| Crystal | Symmetry | System | observed | Method | Remark | Result |
|---|---|---|---|---|---|---|
| TlCu3Se2 | C2/m | +3% biaxial strain in the (001) plane, other dimensions held | - | vdW-DF-cx | - | computed minimum vertical band gap 0.299 eV |
| MgTiO₃ perovskite | Pnma | - | MgTiO3 (R-3): bulk modulus 161 GPa (single crystal, high-pressure single-crystal X-ray diffraction) | PBEsol | - | incompressibility 194 GPa |
| Sr₂ZnGa | R3m | - | - | r2SCAN | - | formation enthalpy -0.35 eV/atom |
| YCrO3 | Pnma | +0.8% uniaxial strain along [100] | - | r2SCAN | not the ground state; doubtful: the result may have an error that comes from the set-up or the analysis | average electron effective mass 1.60 m0 |
| Pb4SiGe3 | R3m | - | - | SevenNet-l3i5 (machine-learned potential) | doubtful: it relaxed to a cell whose proportions differ from the given one's by over 8% | formation enthalpy 0.22 eV/atom |
| TiSnPt₂S₈ | C2/m | uniaxially strained by +0.8% along [001] | - | r2SCAN | - | d_max from Pt to its first coordination shell 2.410 Å; average lateral strain -0.173 % |
| Ga2B2N3As | P3m1 | - | - | LAK | - | reflectance (589 nm) 77.45 %; RI at 589 nm 0.578; Im(ñ) at 589 nm 2.787; RI at 193 nm 1.444; Im(ñ) at 193 nm 1.689 |
| TaNb₃AsP₃ | Cm | at p = 10 GPa | - | r2SCAN | - | N(E) within ~0.2 eV of EF 0.117 states/eV per atom |
| Fe₉Al₂Ge | P-3m1 | - | - | MACE-MPA-0 (machine-learned potential) | - | incompressibility 168 GPa |
| MgZnInAl₂ | I4mm | - | - | PET-OMAD-S (machine-learned potential) | - | V/N 19.9 Å³/atom |
| Mg₂CdZnTe₄ | Cm | uniaxially strained by -1.5% along [001] | - | evGW0@r2SCAN | - | computed VBM–CBM gap 2.75 eV |
| GaAl5P5As | P3m1 | -3.6% biaxial strain in the (0001) plane, other dimensions held | - | HSE06 | - | mean nearest-neighbor separation 2.318 Å; shortest Ga–X distance (X in the first shell) 2.311 Å; d_max from Ga to its first coordination shell 2.406 Å |
| Cs₄K₂SbP | P-6m2 | uniaxially strained by +2% along [0001] | - | SCAN | - | computed minimum vertical band gap 0.596 eV |
| Cs₂TaOBr₅ | I4mm | at p = 3 GPa | - | r2SCAN | - | computed VBM–CBM gap 2.04 eV |
| Ti₂VMoS₈ | Pmm2 | - | - | HSE06 | doubtful: it includes the strain energy of another functional's geometry | formation enthalpy -1.08 eV/atom |
| Ti₂ZrGeO₈ | I-42m | - | - | r2SCAN | - | theoretical density 5.280 g cm⁻³; mean nearest-neighbor separation 1.867 Å; lattice parameter along the a axis 4.820 Å; unit-cell parameter c 10.49 Å; Ti-site bond length averaged over the 4 nearest neighbours 1.917 Å |
| Ba₄Pt₂AuZn | P-6m2 | (11-20) biaxial strain, ε = +2.4% | - | PET-OMat-S (machine-learned potential) | - | V/N 41.7 Å³/atom |
| infinite-layer nickelate GdNiO₂ | - | at p = 12 GPa | - | PBEsol | - | computed VBM–CBM gap 0.00 eV |
| La4Co2Cu | R-3m | - | - | MACE-MPA-0 (machine-learned potential) | - | VRH shear modulus G 14.71 GPa; Young's modulus (Voigt–Reuss–Hill average) 40.24 GPa; single-crystal elastic constant C11 66.27 GPa; single-crystal elastic constant C12 40.95 GPa; single-crystal elastic constant C13 38.17 GPa; single-crystal elastic constant C33 93.50 GPa |
| Ag₃AlB₈ | P6/mmm | - | - | PBEsol | - | N(E) within ~0.4 eV of EF 0.233 states/eV per atom |
| Cd4SSe2Te | P4/mmm | at 1.5 GPa | - | OFR2 | - | N(E) within ~0.2 eV of EF 0.133 states/eV per atom |
| Sr₅Se₄Te | I4/m | - | - | r2SCAN+rVV10 | - | V/N 31.9 Å³/atom |
| ZnNiO2 | R3m | spins up-down-up-down | - | r2SCAN | - | N(E) within ~0.4 eV of EF 0.429 states/eV per atom; highest spin magnetic moment among all atomic sites 1.517 Bohr magnetons; relative energy E_rel (ferromagnetic start = 0) 111.1 meV per Ni atom |
| ZrCrAs | Pnma | - | - | r2SCAN | - | magnetic moment per atom 0.00 μ_B/atom |
| SnF₄ | C2/c | - | SnF4 (I4/mmm): volume 13.01 Å³/atom (diffraction) | r2SCAN+D3(BJ) | - | V/N 11.5 Å³/atom |
| La₄GeAsSe₂ | P2/m | - | - | PET-OMat-S (machine-learned potential) | - | incompressibility 62 GPa |
| Hf₃Zr₃Ru₄Ir₂ | P4/mmm | - | - | HSE06 | - | N(E) within ~0.4 eV of EF 0.392 states/eV per atom |
| FeNi₂Ga | P4/mmm | at p = 7.5 GPa | - | rVV10 | - | V/N 11.5 Å³/atom |
| La₂Sc₄P₂S | Cm | - | - | MACE-MPA-0 (machine-learned potential) | - | incompressibility 56 GPa |
| Sr₂LaWO₆ | C2/m | (001) biaxial strain, ε = +0.5% | - | CHGNet 0.3.0 (machine-learned potential) | - | V/N 15.6 Å³/atom |
| LaSb | P63/mmc | - | LaSb (NaCl type, Fm-3m): band gap 0 eV (a metal, no gap) | r2SCAN | - | computed VBM–CBM gap 0.15 eV |
| MoNi₇ | Fm-3m | - | - | PBEsol | doubtful: the average over energy may be far from the value at the Fermi level itself, and can even change the other way | N(E) within ~0.2 eV of EF 1.294 states/eV per atom |